Task: estimate the r2SCAN+rVV10 result for Sc$_{11}$Nb$_{3}$O$_{24}$ [P1].
Answer: bulk modulus 185 GPa

Q: What does r2SCAN with the gap of HSE06, with independent particles give for Cd2GeSiP4 [I-4]?
A: The highest principal refractive index at 1550 nm is 3.16.

Task: estimate the r2SCAN result for Pr$_{2}$Dy$_{3}$Si$_{4}$ [P2$_{1}$/c].
Answer: energy of formation -0.84 eV per atom

In the lab, SrCaPb (Pnma) shows a volume of 35.84 Å³/atom (diffraction).
Q: What does r2SCAN give for SrCaPb [Pnma]?
A: The volume is 35.7 Å³ per atom.

Task: estimate the HSE06 result for Sr$_{3}$MgGeN$_{4}$ [Pnna].
Answer: theoretical band gap 2.61 eV

Q: What does r2SCAN give for HfAg3 [Pmmn]?
A: The spin polarisation of the current, negative for the minority spin is 0.00 %, the lowest plasma frequency of any direction is 3.45 eV, the highest plasma frequency of any direction is 5.05 eV, the resistivity times mean free path is 14.6 10⁻¹⁶ Ω m², the resistivity times mean free path, along the best axis is 9.7 10⁻¹⁶ Ω m² and the resistivity times mean free path, along the worst axis is 20.8 10⁻¹⁶ Ω m².

Q: What does r2SCAN+rVV10 give for Sn$_{3}$Te$_{4}$ [R$\bar{3}$m] (remark: without scattering by electrons; metallic, and in good metals electrons carry most of the heat; the lattice part leaves out scattering by electrons, so may be too high)?
A: The lattice thermal conductivity along a at 300 K by the Boltzmann equation in r2SCAN is 2.18 W/(m K), the lattice thermal conductivity along b at 300 K by the Boltzmann equation in r2SCAN is 2.18 W/(m K), the lattice thermal conductivity along c at 300 K by the Boltzmann equation in r2SCAN is 0.51 W/(m K), the mean lattice thermal conductivity with one isotope of each element at 300 K by the Boltzmann equation in r2SCAN is 1.64 W/(m K) and the lattice thermal conductivity in r2SCAN with dispersion forces at 300 K in the best direction is 2.2 W/(m K).

When PbSe (NaCl type, Fm-3m) is measured, the density is 8.274 g/cm³ (300 K).
Q: What does rev-vdW-DF2 give for B1 lead selenide (spin-paired calculation)?
A: The density is 8.08 g/cm³.

Q: What does r2SCAN+U give for MnZrO3 [R-3] (temperature: 300) (remark: without scattering by spins)?
A: The lattice thermal conductivity in its best direction at 300 K by the Boltzmann equation in r2SCAN+U is 6.78 W/(m K), the mean lattice thermal conductivity with one isotope of each element at 300 K by the Boltzmann equation in r2SCAN+U is 6.47 W/(m K), the lattice thermal conductivity along a at 300 K by the Boltzmann equation in r2SCAN+U is 6.78 W/(m K), the lattice thermal conductivity along b at 300 K by the Boltzmann equation in r2SCAN+U is 6.78 W/(m K) and the lattice thermal conductivity along c at 300 K by the Boltzmann equation in r2SCAN+U is 5.76 W/(m K).

Q: What does r2SCAN give for scandium zirconate [R3] (temperature: 300)?
A: The lattice thermal conductivity along c at 300 K by the Boltzmann equation in r2SCAN is 4.22 W/(m K).

Q: What does Boltzmann equation in r2SCAN give for CaSn(BO$_{3}$)$_{2}$ [R$\bar{3}$]?
A: The share of the lattice thermal conductivity that is tunnelling between modes at 300 K by the Boltzmann equation in r2SCAN is 2.27 %, the ratio of the best direction's lattice thermal conductivity to the worst's at 300 K by the Boltzmann equation in r2SCAN is 1.69, the lattice thermal conductivity in r2SCAN at 300 K in the worst direction is 7.70 W/(m K), the mean width of the phonons, as a share of their frequency, at 300 K by the Boltzmann equation in r2SCAN is 1.25 % and the mean lattice thermal conductivity at 300 K by the Boltzmann equation in r2SCAN is 11.16 W/(m K).

Task: estimate the r2SCAN result for ScMoSi [Pnma].
Answer: resistivity at 300 K of a square wire 8 nm wide in r2SCAN, with any correction for spin-orbit coupling 35.1 μΩ cm, Drude lifetime of the electrons at 300 K in r2SCAN, with any correction for spin-orbit coupling 18.1 fs, phonon-limited resistivity at 77 K by Ziman's formula in r2SCAN, with any correction for spin-orbit coupling 2.96 μΩ cm, plasma energy in r2SCAN, with any correction for spin-orbit coupling 2.95 eV, rise of the phonon-limited resistivity with temperature at 300 K in r2SCAN, with any correction for spin-orbit coupling 0.396 % per K and ratio of the highest to the lowest resistivity by direction 2.29

Task: estimate the PBEsol result for Sc3Co2In4 [P-6].
Answer: density 7.09 g/cm³, energy above competing phases -6 meV/atom and states at Fermi level 0.52 per eV per atom

Q: What does r2SCAN give for NbMo [Cmmm]?
A: The resistivity at 300 K of a square wire 8 nm wide in r2SCAN, with any correction for spin-orbit coupling is 12.0 μΩ cm, the Drude lifetime of the electrons at 300 K is 13.8 fs, the phonon-limited resistivity at 77 K by Ziman's formula in r2SCAN, with any correction for spin-orbit coupling is 0.63 μΩ cm, the plasma energy in r2SCAN is 8.17 eV, the rise of the phonon-limited resistivity with temperature at 300 K in r2SCAN, with any correction for spin-orbit coupling is 0.377 % per K and the ratio of the highest to the lowest resistivity by direction in r2SCAN, with any correction for spin-orbit coupling is 1.07.

Task: estimate the isotropic Eliashberg theory in r2SCAN result for Ba$_{2}$LaO$_{3}$ [Immm].
Answer: superconducting temperature by isotropic Eliashberg theory 0.6 K

Q: What does r2SCAN+rVV10 give for Cu$_{2}$ZnSiSeS$_{3}$ [Cm]?
A: The energy of formation is -0.62 eV per atom.

Q: What does HSE06 give for BaCoO$_{2}$ [P3$_{1}$21]?
A: The highest vibration at Γ, without the longitudinal shift, in HSE06 is 632 cm⁻¹, the strength of the strongest infrared line in HSE06 is 792 km/mol per formula unit, the strength per volume of all the infrared lines in HSE06 is 37.62 km/mol per Å³, the share of the strongest infrared line in the strength of all, in HSE06 is 31 % and the frequency of the strongest infrared line in HSE06 is 501 cm⁻¹.

Q: What does AMSET without the carriers' screening of phonons (r2SCAN's bands fitted to HSE06's, with spin-orbit coupling) give for BeZnSi$_{2}$P$_{4}$ [I$\bar{4}$2m] (temperature: 600, bands: hse06, carriers: electrons, doping: 19)?
A: The mobility of electrons at 600 K by AMSET is 126 cm²/(V s), the mobility of electrons at 600 K by AMSET along the second-best axis is 166 cm²/(V s), the share of polar phonons in the pure crystal's scattering of electrons at 600 K is 83 %, the rate at which polar phonons scatter electrons in the pure crystal at 600 K is 26.7 per ps, the mobility with 10¹⁹ electrons per cm³ at 600 K by AMSET is 68 cm²/(V s) and the conductivity with 10¹⁹ electrons per cm³ at 600 K by AMSET is 109 S/cm.

Task: estimate the r2SCAN result for a (111)-oriented surface of NaAg$_{4}$Ga$_{2}$ [P4$_{2}$/mnm].
Answer: work function 3.80 eV

Task: estimate the r2SCAN result for CaLaNi$_{2}$ [Amm2].
Answer: density 5.51 g/cm³, energy above competing phases 40 meV/atom, cohesive energy 4.00 eV/atom and states at Fermi level 0.71 per eV per atom

Task: estimate the r2SCAN, with independent particles result for Sc$_{2}$N [Fd$\bar{3}$m].
Answer: film's extinction coefficient k at 365 nm 1.22 and film's refractive index n at 365 nm 1.98

Q: What does phonons at Γ and the response to a field (r2SCAN+rVV10) give for AgCd2GaTe4 [I-42m]?
A: The static permittivity, as AMSET was given it is 11.2 and the polar phonon's effective energy is 20 meV.

Task: estimate the r2SCAN result for Zr$_{2}$Ti$_{3}$Si$_{4}$ [P2$_{1}$/c].
Answer: bulk modulus 152 GPa

Task: estimate the BSE on r2SCAN result for lanthanum oxytelluride [P$\bar{3}$m1].
Answer: linear dichroism of the O K edge 1.42 Mb and depth of the O K edge's first peak under the conduction band by the Bethe-Salpeter equation 0.5 eV